compound	space group	case	experiment	theory	remark	result
C2 Si1 Ti1	P3m1	using the ZrSiC2 cell parameters	-	GW (G₀W₀@PBE)	-	computed band-gap energy 1.69 eV
As1 B3 Ga2 N4	Imm2	-	-	PBEsol	-	volume per atom 9.4 Å3/atom
Gd1 K1 Se1 Te1	R3m	under biaxial strain of +0.75% in the (0001) plane	-	PBE	-	magnetic moment per atom 1.75 μB/atom
B8 N7 P1	Pm	uniaxial strain ∥ [010]: +1.6%	-	PET-MAD-S 1.6 (machine-learned potential)	-	volume per atom 6.6 Å3/atom
In1 O3 Sc1	R32	-	-	PBE	-	min. optical phonon freq. at Γ (imag. as negative) 148.5 cm^-1; orientationally averaged electronic relative permittivity εr,∞ 4.772; directionally averaged long-wavelength refractive index 2.185; double refraction (ne − no) -0.081
wurtzite InP	P63mc	-	InP (P63mc): band gap = 1.42 eV (nanostructure, 300 K, photoluminescence)	HSE06+D3(BJ)	-	computed band-gap energy 1.32 eV
B19 TiPd	Pmma	uniaxial strain ∥ [010]: +4.5%	-	PBE	-	min. optical phonon freq. at Γ (imag. as negative) 78.69 cm^-1
Heusler MnNi2Sb	Fm-3m	-	saturation moment per atom = 0.8175 μB (low-temperature magnetization)	PW91	-	magnetic moment per atom 1.02 μB/atom
GeSiO4	P21	-	-	r²SCAN	-	volume per atom 15.4 Å3/atom
Ge2SbAlS5	-	sheet, +1.6% biaxial strain in its plane	-	RPBE	doubtful	conduction band minimum below the vacuum level 4.13 eV
As1 Cl1 Fe2	P-6m2	-	-	PBEsol	-	formation enthalpy 0.04 eV atom⁻¹
Al4 Co1 Rh1 W2	R-3m	at p = 12 GPa	-	PBE	-	mean density of states in a window of roughly ±0.2 eV centred on EF 1.129 states/eV per atom; near-EF spin polarization -52.92 %; largest on-site spin moment 0.874 μ_B